Simulation summary

Ag₁₁CuSn₄ (Pm) was studied in SevenNet-0 (machine-learned potential) (remark: without LO-TO splitting), where its top optical phonon equals 140 cm⁻¹.
Within PBE+D3(BJ), zinc-blende gallium(III) nitride (remark: without LO-TO splitting) is found to have a top optical phonon of 528 cm⁻¹. When it is measured, the highest zone-centre phonon is 552 cm⁻¹.